Calculated properties

crystal, symmetry, system, measured, functional, remark, result
Ga₇AlTe₃Se₅, "P3m1, trigonal", -, -, DD-r2SCANH, -, calculated largest gap near E_F 1.596 eV; calculated HOMO-LUMO energy gap ΔE_HL 1.596 eV
wolframite-type magnesium tungstate, -, -, "band gap 4.06 eV (wolframite, direct, optical absorption)", DD-PBE0, -, calculated largest gap near E_F 5.689 eV; calculated HOMO-LUMO energy gap ΔE_HL 5.689 eV
K3H2GeNO3, P-1, "Si substituting for Ge, 1 in 4", -, DD-RSH-CAM, -, calculated largest gap near E_F 7.250 eV; calculated HOMO-LUMO energy gap ΔE_HL 7.250 eV
thortveitite-type In2Ge2O7, C2/m, -, band gap 4.43 eV, GW (G₀W₀@r2SCAN), -, calculated largest gap near E_F 4.032 eV; calculated HOMO-LUMO energy gap ΔE_HL 4.032 eV
HfS₃ (hafnium trisulfide), "P2₁/m, monoclinic", "rhodium dopant on a hafnium site (Rh_Hf), on 1 of 8 sublattice sites", "undoped HfS3 (monoclinic P2_1/m, P21/m): band gap 2.45 eV (single crystal, UV-VIS absorption)", DD-r2SCANH, -, calculated largest gap near E_F 1.265 eV; total spin magnetic moment of the cell 1 Bohr magnetons; maximum spin magnetic moment on a single atom 0.133 Bohr magnetons
RhFeNi₂O₆, "R3, rhombohedral", "ruthenium dopant on a rhodium site (Ru_Rh), on 1 of 4 sublattice sites", -, HSE, doubtful, calculated largest gap near E_F 0.607 eV; calculated HOMO-LUMO energy gap ΔE_HL 0.294 eV; total spin magnetic moment of the cell 23 Bohr magnetons; maximum spin magnetic moment on a single atom 4.138 Bohr magnetons
Pb₂GeBr₆, "P3̄1m, trigonal", -, -, PBE0, -, calculated largest gap near E_F 3.885 eV; calculated HOMO-LUMO energy gap ΔE_HL 3.885 eV
α-V2O5, Pmmn, "P substituting for V, 1 in 8", "undoped V2O5 (orthorhombic alpha-V2O5, Pmmn): optical gap 2.47 eV (powder, UV-Vis absorption)", HSEsol, doubtful: the cell isn't fully relaxed, calculated largest gap near E_F 3.171 eV; calculated HOMO-LUMO energy gap ΔE_HL 3.171 eV